First-principles data

compound	symmetry	system	functional	remark	maximum zone-center phonon frequency (no LO-TO splitting) [cm⁻¹]	measured
ordered Ge₀.₅Si₀.₅C	P3m1	-	DFT-PBE	without LO-TO splitting	780	-
LuSc₂N₃	Immm	-	DFT-r2SCAN	without LO-TO splitting	567	-
Pd₃Ni₃Mn₂N₂	P4mm	-	MACE-MPA-0 (machine-learned potential)	without LO-TO splitting	615	-
Li3LaBi2	P-3m1	-1% biaxial strain in the (0001) plane	PET-OMat-S (machine-learned potential)	without LO-TO splitting	350	-
B2AsSb	P-4m2	+1% biaxial strain in the (001) plane	MACE-MPA-0+D3(BJ) (machine-learned potential)	without LO-TO splitting	504	-
LaLuO₃	P3m1	[0001] axis strained uniaxially by -1%	DFT-PBEsol	without LO-TO splitting	520	-
SnGeO4	Cmmm	-	rigid-ion Morse (force field)	without LO-TO splitting	917	-
Sr₂HfCrO₆	P4/mmm	-	PET-OMat-S (machine-learned potential)	without LO-TO splitting	755	-
CsCl-type RuSi	Pm-3m	-	PET-OMAD-S (machine-learned potential)	without LO-TO splitting	241	-
ZnTe	P6₄22	-	DFT-r2SCAN	without LO-TO splitting	190	ZnTe (zinc blende, F-43m): highest zone-centre phonon = 177 cm⁻¹ (single crystal, 300 K, off-resonance Raman)
NaSbO₂	P4mm	biaxially strained by +1% in the (110) plane	DFT-PBEsol	without LO-TO splitting	425	-
ordered PbHf₀.₅Ti₀.₅O₃	Amm2	-	MACE-MPA-0 (machine-learned potential)	without LO-TO splitting	686	-
Cs₂AgSbCl₆ double perovskite	-	biaxially strained by -1% in the (110) plane	DFT-PBEsol	without LO-TO splitting	274	unstrained Cs2AgSbCl6 (Fm-3m): highest zone-centre phonon = 288 cm⁻¹ (powder, Raman)
ZnSiN₂	R3m	-	DFT-PBEsol	without LO-TO splitting	1000	-
Sb₂STe₂	R3m	at 3 GPa	PBE+D3	without LO-TO splitting	213	-
LiBaAs	P-6m2	-	DFT-PBEsol	without LO-TO splitting	361	-
TaCoCr	P3m1	-	MACE-MPA-0 (machine-learned potential)	without LO-TO splitting	204	-
InH₂F	P4/mmm	-	PW91	without LO-TO splitting	1575	-
hcp Cu	P63/mmc	-	EAM (force field)	without LO-TO splitting	260	-
PtCu	P4/mmm	at 12 GPa	MEAM (force field)	without LO-TO splitting	225	-
Bi₃SbS₆	R-3m	-	PBE+D3(BJ)	without LO-TO splitting	270	-
NiMn₂SnO₆	R3	-	MACE-MPA-0 (machine-learned potential)	not the ground state; without LO-TO splitting	576	-
CdGa₂O₄	R3m	-	GFN1-xTB (tight binding)	without LO-TO splitting	592	-
InTe	-	sheet	MACE-MPA-0 (machine-learned potential)	without LO-TO splitting	191	-
In2NP	P3m1	+4.5% shear strain between [1-100] and [0001]	DFT-PBE	without LO-TO splitting	466	-
TiNbGa₂	Pmmm	biaxially strained by -2.25% in the (001) plane, cell otherwise fixed	SevenNet-l3i5 (machine-learned potential)	without LO-TO splitting	293	-
ordered Ga₀.₅Al₀.₅Sb	R3m	-	DFT-PBE	without LO-TO splitting	307	-
SnPtS₄	P2/m	-	PBE+D3(BJ)	without LO-TO splitting	333	-
rock salt BaSe	Fm-3m	[111] axis strained uniaxially by +3.6%	DFT-r2SCAN	without LO-TO splitting	105	unstrained BaSe (Fm-3m): highest zone-centre phonon = 100 cm⁻¹ (infrared reflection TO mode)
corundum-type In2O3	R-3c	+1.2% biaxial strain in the (0001) plane	DFT-PBE	without LO-TO splitting	552	In2O3 (R-3c): highest zone-centre phonon = 590 cm⁻¹ (the highest Raman-active mode, of Eg symmetry, at room temperature, by Raman scattering, on a powder)
cubic GaSb	-	-	RPBE	without LO-TO splitting	211	highest zone-centre phonon = 226 cm⁻¹ (by Raman scattering, on a bulk sample)
Cs₃Sb	Fm-3m	at 2 GPa	DFT-r2SCAN	without LO-TO splitting	89	-